Calculated properties

PBEsol gives the (11-20) face of ScZn2Te3H (P-6m2) (film thickness 9.7 Å) an ionization energy of 4.8 eV.

PBEsol gives the (100) face of T′-La2CuO4 (film thickness 7.9 Å) a mean distance to the nearest neighbour of 2.133 Å, a distance between the film's outermost nuclei of 6.049 Å and a shortest distance between two atoms of 1.869 Å.

PBE gives the (10-11) face of Ni2Cu3 (R-3m) (film thickness 4.3 Å) a density of states within about 0.2 eV of the Fermi level of 1.114 states/eV per atom.

LDA predicts that the (110) face of rock-salt YN (Fm-3m) (film thickness 3.5 Å) (remark: doubtful: it includes the strain energy of another functional's geometry) has a surface energy of 1.9 J/m2.

r²SCAN predicts that the (0001) face of hexagonal GeO2 (film thickness 7.5 Å) has a calculated smallest direct gap of 3.493 eV. Measurements on bulk GeO2 (hexagonal, quartz type, P3121) find a band gap of 6.6 eV.

PBE predicts that ZrRuNiSi2 (I-4m2) has a bulk modulus of 183 GPa.

PET-OMat-S (machine-learned potential) gives Mg2WMoO8 (C2) a shear modulus (Hill average) of 32.00 GPa, a Young's modulus (Hill average) of 76.41 GPa and a highest zone-centre vibration of the computed cell of 878.8 cm⁻¹.

HSE06 predicts that Cd(i) (q = 0) in hexagonal CdS (36-atom supercell) has a calculated widest gap near the Fermi level of 1.150 eV and a largest spin moment on one atom of 0.000 μB. When undoped CdS (hexagonal, P63mc) is measured, the band gap is 2.42 eV.

PBE predicts that an atomically thin sheet of WSSe (R3m) (layer count 5) (remark: doubtful) has a work function of 5.6 eV.

mBJ predicts that As(O) in SrCaO2 (R-3m) (1 of 14 replaced) has a net spin moment of the cell of 1 μB and a largest spin moment on one atom of 0.418 μB.

PBEsol predicts that Sr(Y) in Cs2AgYCl6 (Fm-3m) (1 of 4 replaced) has a substitution energy of 2.1 eV.

r²SCAN gives the (10-10) face of 2H-AlP (film thickness 10.0 Å) a mean distance to the nearest neighbour of 2.315 Å, a distance between the film's outermost nuclei of 8.162 Å and a shortest distance between two atoms of 2.243 Å.

PBEsol predicts that F(O) (next to 1 Pd) in Sr2PdO3 (Immm) (1 of 15 replaced) has a substitution energy of -1.1 eV.

LAK predicts that Va(Ta) (q = 0) (3-fold site) in Ta8C5 (R-3m) (26-atom supercell) has a density of states within about 0.4 eV of the Fermi level of 0.390 states/eV per atom.

PBE gives TiSn3O8 (R-3) (remark: doubtful: it includes the strain energy of another functional's geometry) an energy of mixing from SnO2 and TiO2 in the Pa-3 structure of 5.062 meV/atom.

PET-MAD-S 1.6 (machine-learned potential) predicts that the (0001) face of α-quartz SiO2 (P3121) (film thickness 9.1 Å) has a surface energy of 2.5 J/m2. When SiO2 (quartz, P3121) is measured, the mean surface energy is 0.78 J/m² (powder).

PBEsol predicts that the (110) face of CuTe (Fm-3m) (film thickness 9.5 Å) has a mean distance to the nearest neighbour of 2.618 Å, a distance between the film's outermost nuclei of 7.487 Å and a shortest distance between two atoms of 2.594 Å.

WC predicts that the (010) surface of Ga2AlAsSb2 (Imm2) (4.2 Å film) has an ionization energy of 4.8 eV.

PET-MAD-S 1.6 (machine-learned potential) predicts that HfTiSi4 (F222) has a volume of 15 Å³/atom.

PBEsol gives N(O) (site 1 of 2) in InGaAl2O6 (R3) (N doping level: 8.33%) a lattice constant a of 5.067 Å, a lattice constant c of 13.44 Å, a mean distance from the doped site to its 4 nearest neighbours of 2.018 Å and a change in volume per atom of 1.060 %.

LDA gives an atomically thin sheet of BN (P-6m2) (layer count 2) a calculated band gap of 4.4 eV. Experiment gives BN (P-6m2) an optical gap of 5.83 eV (film, 1 layer, UV-vis absorption).

vdW-DF-cx gives the (010) surface of Co2AgCu (Cm) (5.2 Å film) (remark: doubtful: it includes the strain energy of another functional's geometry) a surface energy of 2.2 J/m2.

PBEsol gives Ni2PAs (P-6m2) an energy of formation of -0.4 eV/atom.

PBEsol predicts that an atomically thin sheet of Zr2Se2TeS (remark: doubtful: the cell and its end members may not have kept one structure) has an energy of mixing from ZrSeTe and ZrSeS as such sheets of 4.787 meV/atom.